DFT results

AuCuCoSn (P3m1, No. 156); r2SCAN meta-GGA; ΔHf 0.26 eV/atom
CuV₂O₆ (P-1, No. 2); HSEsol; largest single-site spin moment (m_max) 0.739 μ_B [lab value: ordered moment = 0.7 μB (triclinic, for Cu, 0 K, powder neutron diffraction with NMR extrapolation)]